Q: What does SevenNet-0 (machine-learned potential) give for Nb3LaSrLiO9 (P3m1)?
A: The volume per atom is 13.5 Å³/atom.

Q: What does DFT-r2SCAN give for RuNi (P4/mmm) (cell parameters taken from NiFe)?
A: The density of states N(E) averaged over approximately EF ± 0.2 eV is 1.077 states/eV per atom, the ⟨vF⟩ is 4.520 10⁵ m/s, the Voigt–Reuss–Hill shear modulus is 162.6 GPa, the E_Hill is 430.0 GPa, the C11 is 582.3 GPa and the C12 is 306.6 GPa.

Q: What does rev-vdW-DF2 give for WMoS2Se2 (Pm) (+1% biaxial strain in the (001) plane)?
A: The calculated VBM–CBM gap is 0.68 eV.
As measured, WMoS2Se2 (alloy, P63/mmc) has an optical gap of 1.74 eV (nanostructure, UV-Vis absorbance).

Q: What does PET-OMat-S (machine-learned potential) give for NbErC2 (R-3m)?
A: The lowest optical phonon frequency at Γ (imaginary shown as negative) is 123.7 cm^-1.